DFT results

beta-silicon carbide, +2.25% shear strain between [110] and [001] by HSE06+BSE → RI at 589 nm (incl. excitons) 2.742; vs observed: unstrained SiC (F-43m): refractive index 2.5538 (300 K, Cauchy fit)
MgAl2O4 (Cmcm), +2.25% uniaxial strain along [100], other dimensions held by HSE06+BSE → RI at 589 nm (incl. excitons) 1.814; vs observed: unstrained MgAl2O4 (spinel, Fd-3m): refractive index 1.718 (at 589 nm)
YAlO2S (P4mm) by HSE06+BSE → RI at 589 nm (incl. excitons) 2.183
MgCaO2 (R-3m), -1.6% biaxial strain in the (0001) plane by HSE06+BSE → RI at 589 nm (incl. excitons) 1.955
La3GaO6 (Cmc2_1), at 12 GPa by HSE06+BSE → RI at 589 nm (incl. excitons) 2.076
YAP (yttrium orthoaluminate), at 9 GPa by HSE06+BSE → RI at 589 nm (incl. excitons) 2.033; vs observed: YAlO3 (Pnma) at ambient pressure: refractive index 1.938 (at 589 nm)
RbScSe2 (P-3m1), on the lattice of KScSe2 by G0W0+BSE → RI at 589 nm (incl. excitons) 2.514
cubic aluminium phosphide, +2% uniaxial strain along [110], other dimensions held by HSE06+BSE → RI at 589 nm (incl. excitons) 3.119; vs observed: unstrained AlP (zincblende, F-43m): refractive index 3 (300 K)